Computed values

[AM05] LaAu₂ZnGa (F222): density of states within about 0.4 eV of the Fermi energy = 0.595 states/eV per atom
[LDA] GaB₂As₂Sb (P3m1): E_form = 0.13 eV per atom
[HSE06] Ge₃Se₂Te (C2/c): theoretical electronic band gap = 0.45 eV
[HSE06+D3(BJ)] BiP₃S₂Te₄ (R3m): volume per atom = 23.0 Å³/atom
[PBEsol] ordered CsLiTe₀.₇₅S₀.₂₅ (I4mm): bulk modulus B_0 = 16 GPa
[MS-PBEl] Ag₄CuAl₅ (P4/mmm): theoretical electronic band gap = 0.00 eV
[HSE06] LaPdMnGe₂ (I4̄m2): theoretical electronic band gap = 0.00 eV
[LDA] titanium digermanide (P6₂22): volume per atom = 15.1 Å³/atom; vs observed: TiGe2 (Fddd): volume 15.97 Å³/atom (diffraction)
[LDA (VWN)] Hf₂ZnNi₃Al₂ (P4̄m2): density of states within about 0.2 eV of the Fermi energy = 0.478 states/eV per atom
[PBEsol] W₃Cr (Cmmm): density of states within about 0.2 eV of the Fermi energy = 0.599 states/eV per atom, mean carrier speed at the Fermi energy = 5.647 10⁵ m/s, Hill shear modulus = 146.5 GPa, Young's modulus (Voigt–Reuss–Hill average) = 379.1 GPa, Poisson's ratio ν_H in the Hill approximation = 0.294, longitudinal sound speed in the polycrystalline material = 5.425 km s⁻¹
[r2SCAN] CaCd2In (Fm-3m), on the lattice of CaAg2In (remark: doubtful): mean carrier speed at the Fermi energy = 10.85 10⁵ m/s
[HSE06] ZrCu₂Ga (Fm3̄m): C44 = 65.62 GPa, Poisson's ratio ν_H in the Hill approximation = 0.345, longitudinal sound speed in the polycrystalline material = 4.941 km s⁻¹, transverse elastic wave velocity in the polycrystal = 2.406 km s⁻¹, Debye temperature Θ_D from the average sound velocity = 326.6 K